Simulation summary

SrCa2Au3 [P4/mmm, #123], (110) surface plane, t_film = 10.3 Å by DFT-HSE06 => calculated Eg 0.00 eV
Sn4HfZr3S12 [Pm] by DFT-HSE06 => calculated Eg 1.68 eV
UO3 (uranic oxide) [P2_12_12_1, #19] by sX-LDA => calculated Eg 3.76 eV; vs measured: UO3 (Pm-3m): band gap 2.17 eV (experimental value quoted from Idriss)
Fe5Si [P4/mmm], (101) surface, 10.6 Å film by DFT-r2SCAN => calculated Eg 0.00 eV
PtTe, slab model of the (101) surface, thickness ≈ 14 Å, S substituted for the outermost Te by DFT-r2SCAN => calculated Eg 0.29 eV
Y3Sc7 [C2/m, #12], (110) surface plane, t_film = 9.0 Å by DFT-HSE06 => calculated Eg 0.00 eV
TaVN [P3m1, #156], (11-20) surface plane, t_film = 7.5 Å by DFT-HSE06 => calculated Eg 0.00 eV
Ir3Rh [P6_3/mmc, #194], (0001) surface plane, t_film = 11.0 Å by DFT (LDA) => calculated Eg 0.00 eV